crystal & symmetry & case & functional & remark & result & lab value \\
\hline
Zn2SnTe2Se2 & P2 & at 2 GPa & r²SCAN & without LO-TO splitting & top zone-centre optical mode 223 cm⁻¹ & - \\
rock-salt CaO & - & sheared by +3.6% between the [110] and [001] axes & r2SCAN-L & - & strain energy per atom 4.418 meV per atom; τ_shear 2.858 GPa & - \\
Ca2CuO3 & Immm & - & WC & - & mean density of states in a window of roughly ±0.2 eV centred on E_F 0.119 states/eV per atom & - \\
NaIrSe₂ & R3̄m, No. 166 & - & HSE06 & without LO-TO splitting & top zone-centre optical mode 229 cm⁻¹ & - \\
Y₂Si₃ & Imm2, No. 44 & - & HISS+SOC & - & calculated bandgap energy 0.00 eV & - \\
VS & Pnma, No. 62 & - & GGA-PBEsol & - & V/N 13.0 Å³/atom & volume 14.11 Å³/atom (diffraction) \\
half-Heusler HfPtGe & F-43m & +2.4% uniaxial strain along [001] & r²SCAN & - & lowest zone-center optical phonon frequency (negative if imaginary) 162.7 cm⁻¹; Tr(κ_L)/3 at 300 K 16.97 W/(m K); κ_ph(300 K) perpendicular to the c axis 17.10 W/(m K); c-axis phonon thermal conductivity κ_ph at T = 300 K 16.71 W/(m K); average κ_L at 300 K (isotopically pure) 17.53 W/(m K) & - \\
ordered Hg₀.₂Cd₀.₆Zn₀.₂Te & R3m, No. 160 & - & r²SCAN & - & calculated direct band gap 0.628 eV & - \\
PbZn4S4Te & R3m & - & GGA-PBEsol & - & mean density of states in a window of roughly ±0.2 eV centred on E_F 0.147 states/eV per atom & - \\
Pb3CdS4 & Pmmm & - & r²SCAN & - & ΔE_f -0.68 eV/atom & - \\
Al2B2P3As & P3m1 & +1.5% shear strain between [0001] and [11-20] & r²SCAN & - & strain energy per atom 0.577 meV per atom; τ_shear 0.746 GPa & - \\
Sr₂CdBi₂ & Cmc2₁, No. 36 & - & LAK & doubtful: it includes the strain energy of another functional's geometry & ΔE_f -0.74 eV/atom & - \\
ordered CuAlSe₀.₅Te₁.₅ & C2, No. 5 & - & HSE06 & - & average distance from Cu to its 4 nearest neighbors 2.570 angstrom & - \\
LiIrBi₂O₆ & R3, No. 146 & - & GGA-PBEsol & - & C33 72.44 GPa; C44 41.07 GPa; isotropic Poisson ratio (VRH) 0.270; speed of sound (longitudinal, polycrystalline) 3.619 km s⁻¹; transverse elastic wave velocity in the polycrystal 2.032 km s⁻¹; θ_D from the mean sound velocity 290.1 K & - \\
RhAsSe & P2₁3, No. 198 & under 10 GPa & HSE12s & - & calculated direct band gap 2.126 eV & - \\
CaSbO₂Cl & P2₁/m, No. 11 & - & G0W0+BSE & - & lowest direct exciton binding energy 0.804 eV; lowest bright exciton energy 5.259 eV; refractive index at 589 nm including excitonic effects 2.029 & - \\
Ti₅In & P2/m, No. 10 & - & SCAN & - & mean density of states in a window of roughly ±0.4 eV centred on E_F 1.247 states/eV per atom & - \\
ZrNbAlC & P6₃mc, No. 186 & - & MACE-MPA-0 (machine-learned potential) & - & Voigt–Reuss–Hill shear modulus 82.63 GPa; E_Hill 207.7 GPa; C11 242.9 GPa; C12 88.69 GPa; C13 91.72 GPa; C33 252.4 GPa & - \\
Ca₂InO₃Cl & P4/nmm, No. 129 & - & r²SCAN & doubtful & birefringence Δn (n_e − n_o) 0.015 & - \\
Zr₃SiSe & Cmcm, No. 63 & biaxial ε_∥ = +1.6%, (001) plane & r²SCAN & - & V/N 21.2 Å³/atom & - \\
ordered ZnSn₀.₅Ge₀.₅O₃ & R3, No. 146 & - & LDA & - & calculated direct band gap 2.029 eV & - \\
LaScInN3 & P2/m & - & GGA-PBEsol & - & conduction-band effective mass 0.49 mₑ & - \\
HfZr₂Ru₃ & P4/mmm, No. 123 & -3% axial strain in the [001] direction & GGA-PBEsol & - & calculated bandgap energy 0.00 eV & - \\
PtNi₅ & P6̄m2, No. 187 & - & LDA & - & mean density of states in a window of roughly ±0.2 eV centred on E_F 1.987 states/eV per atom; spin polarization around the Fermi energy -79.70 %; largest single-site spin moment (m_max) 0.643 μ_B & - \\